crystal; symmetry; case; method; remark; result; measured
cubic SrTiO3; Pm-3m; neutral Ti-on-Sr antisite, 40-atom cell; DFT-PBEsol; doubtful: the cell's symmetry or starting geometry may have kept it from a lower structure; "calculated width of the largest electronic gap close to E_F 1.720 eV; calculated occupied-unoccupied gap 0.000 eV"; undoped SrTiO3 (Pm-3m): band gap = 3.2 eV (298 K)
ecandrewsite (ZnTiO3); -; silver dopant on a titanium site, on 1 of 8 sublattice sites; r2SCAN+rVV10; -; "calculated width of the largest electronic gap close to E_F 2.027 eV; calculated occupied-unoccupied gap 0.000 eV"; undoped ZnTiO3 (R-3): band gap = 3.1 eV
HfBr2I2; P2/c; neutral vacancy on the bromine sublattice, periodic cell with 30 atoms; DSH; doubtful; calculated width of the largest electronic gap close to E_F 2.269 eV; -
CuBS2; I-42d; -; r2SCAN+rVV10; -; "calculated width of the largest electronic gap close to E_F 1.918 eV; calculated occupied-unoccupied gap 1.918 eV"; optical gap = 3.61 eV (at an unstated temperature, by diffuse reflectance, on a powder)
chalcopyrite CuGaS2; I-42d; rhenium dopant on a gallium site, on 1 of 8 sublattice sites; DFT-HSE06; -; "calculated width of the largest electronic gap close to E_F 1.347 eV; calculated occupied-unoccupied gap 1.347 eV"; undoped CuGaS2 (chalcopyrite, I-42d): band gap = 2.4 eV
NaBa4B3N6; Im-3m; phosphorus dopant on a nitrogen site, on 1 of 12 sublattice sites; DSH; -; "calculated width of the largest electronic gap close to E_F 3.992 eV; calculated occupied-unoccupied gap 3.992 eV"; -
Zn2SiO4-V; Imma; sulfur dopant on an oxygen site (site 1 of 4), on 1 of 16 sublattice sites; DFT-HSE06; -; "calculated width of the largest electronic gap close to E_F 3.478 eV; calculated occupied-unoccupied gap 3.478 eV"; undoped Zn2SiO4 (willemite, R-3): band gap = 5.4 eV
In7GaP6As2; Pm; -; DFT-r2SCAN; -; "calculated width of the largest electronic gap close to E_F 0.786 eV; calculated occupied-unoccupied gap 0.786 eV"; -
ordered Ga0.5Al0.5Sb; I-42d; arsenic dopant on an antimony site, on 1 of 16 sublattice sites; evGW@r2SCAN; -; "calculated width of the largest electronic gap close to E_F 1.190 eV; calculated occupied-unoccupied gap 1.190 eV"; -
B6P5Sb; Cm; neutral antimony antisite on the phosphorus site (site 4 of 5), periodic cell with 48 atoms; DD-r2SCANH; -; "calculated width of the largest electronic gap close to E_F 1.210 eV; calculated occupied-unoccupied gap 1.210 eV"; -
K2CaMgAs2; P-4m2; -; r2SCAN+rVV10; -; "calculated width of the largest electronic gap close to E_F 1.728 eV; calculated occupied-unoccupied gap 1.728 eV"; -
BaAl2Se2Te2; Cccm; -; PBE0; -; "calculated width of the largest electronic gap close to E_F 3.634 eV; calculated occupied-unoccupied gap 3.634 eV"; -
PbSnS2; P-1; antimony dopant on a tin site, on 1 of 8 sublattice sites; DFT-HSE06; doubtful: the cells may differ in a second way, such as a distortion that only some of them made, so their differences needn't come from the stated change; calculated width of the largest electronic gap close to E_F 0.607 eV; undoped PbSnS2 (Pnma): optical gap = 1.05 eV
BaIn2Te4; P4/nbm; neutral vacancy on the indium sublattice (site 1 of 2), periodic cell with 28 atoms; DFT-r2SCAN; -; "calculated width of the largest electronic gap close to E_F 0.458 eV; calculated occupied-unoccupied gap 0.000 eV"; -
CaMgRuH6; F-43m; -; DFT (LDA); -; "calculated width of the largest electronic gap close to E_F 2.560 eV; calculated occupied-unoccupied gap 2.560 eV"; -
Tl2InBiBr6; R3; tellurium dopant on a bromine site (site 2 of 2), on 1 of 18 sublattice sites; DFT-HSE06; -; "calculated width of the largest electronic gap close to E_F 0.970 eV; calculated occupied-unoccupied gap 0.000 eV"; -
TiSiO4; F-43m; hafnium dopant on a titanium site, 12.5% Hf substitution; DFT-HSE06; -; "calculated width of the largest electronic gap close to E_F 5.928 eV; calculated occupied-unoccupied gap 5.928 eV"; -
SrCaMo2O8; I-4m2; -; optB88-vdW; -; "calculated width of the largest electronic gap close to E_F 3.865 eV; calculated occupied-unoccupied gap 3.865 eV"; -
Tl4ZrTe4; C2/m; -; DFT-r2SCAN; -; "calculated width of the largest electronic gap close to E_F 0.604 eV; calculated occupied-unoccupied gap 0.604 eV"; -
thortveitite-type In2Ge2O7; C2/m; -; DFT-HSE06; -; "calculated width of the largest electronic gap close to E_F 3.891 eV; calculated occupied-unoccupied gap 3.891 eV"; band gap = 4.43 eV
LiGeSe2; P-1; -; DSH; -; "calculated width of the largest electronic gap close to E_F 2.601 eV; calculated occupied-unoccupied gap 2.601 eV"; band gap = 2.08 eV (UV-visible-NIR diffuse reflectance)
ordered Hg0.6Zn0.4S; Cm; neutral vacancy on the sulfur sublattice (site 4 of 5), periodic cell with 30 atoms; DFT-HSE06; doubtful; "calculated width of the largest electronic gap close to E_F 1.211 eV; calculated occupied-unoccupied gap 1.211 eV"; -
BaAl4Se7; Pc; neutral Se interstitial, 24-atom cell; vdW-DF-C09; -; "calculated width of the largest electronic gap close to E_F 1.829 eV; calculated occupied-unoccupied gap 1.829 eV"; -
LaYCu2O2Te2; P4mm; -; DFT-HSE06; -; "calculated width of the largest electronic gap close to E_F 2.033 eV; calculated occupied-unoccupied gap 2.033 eV"; -